Calculated properties

Within r²SCAN+rVV10, 2H-PbI2 (space group P-3m1, no. 164) is found to have a lowest optical phonon frequency at Γ of 59 1/cm, a maximum zone-center phonon frequency with LO-TO splitting of 125 1/cm and a lowest principal static relative permittivity of 5.66. Within r²SCAN, from the Fermi surface, Sc3Ru3BAs2 (space group P-62m, no. 189) is found to have an average unscreened plasma frequency of 2.77 eV. Cs2PtF6 (space group P-3m1) was studied in r²SCAN, of the electrons alone, at long wavelengths, where its optical refractive index equals 1.567 and its Δn equals 0.036. As measured, it has a refractive index of 1.568 (powder, at 589 nm, in the basal plane, grain immersion in white light). Within r²SCAN+U, Ni2InSbO6 (space group R3, no. 146) is found to have an electron effective mass for density of states calculations of 0.29 m₀, a minimum interband spacing to the next-higher band over near-edge electron states of 2.14 eV, a minimum directional electron effective mass of 0.30 m₀, a maximum directional electron effective mass of 0.31 m₀, an energy separation to the next conduction band at the CBM of 2.56 eV and a valence-band DOS effective mass of 13.70 m₀. Os3Sn7 intermetallic (space group Im-3m, no. 229) was studied in r2SCAN, where its volume per atom equals 21.0 Å^3/atom. Mg6SbAsN2 (space group P4/mmm, no. 123) (carriers: holes) was studied in a calculation of masses (PBEsol's bands fitted to HSE06's, with spin-orbit coupling), where its HSE06 mean hole effective mass m_h* equals 0.27 m₀, its HSE06 hole effective mass along the lightest direction equals 0.13 m₀, its HSE06 hole effective mass along the heaviest direction equals 0.65 m₀, its valence-band DOS effective mass m_d* from HSE06 equals 0.33 m₀, its assured DOS mass m_d* for holes from HSE06 equals 0.33 m₀ and its valence-band N_v*K* at the HSE06 level equals 1.3. Within anisotropic Eliashberg theory in PBEsol, rock-salt ScAs (space group Fm-3m, no. 225) is found to have a T_c obtained by solving the anisotropic Eliashberg equations of 0.0 K. Within r2SCAN, Lu2O3 (space group R-3c) is found to have a heat of formation of -3.82 eV per atom. As measured, Lu2O3 (Ia-3) has a formation enthalpy of -1878 kJ/mol (powder, 298 K, combustion calorimetry). LiTaOF4 (space group P4/n, no. 85) was studied in r2SCAN, where its D_calc equals 5.01 g/cm3, its formation energy ΔE_cp relative to the most competing phases equals 12 meV atom⁻¹ and its cohesive energy per atom equals 5.65 eV per atom. Within r²SCAN with spin-orbit coupling, rubidium hafnium sulfide (Rb4HfS4) (space group I-42m, no. 121) is found to have a valley splitting at the valence band maximum (r2SCAN) of 0.000 meV. lithium beryllium germanide (LiBeGe) (space group P4/nmm, no. 129) was studied in phonons alone in r²SCAN, at 300 K, where its electronic mean free path ℓ at T = 300 K calculated with r²SCAN equals 5.6 nm. Within r2SCAN, potassium cerium nickel phosphide (KCeNi2P2) (space group P-3m1, no. 164) is found to have a heat of formation of -0.87 eV per atom.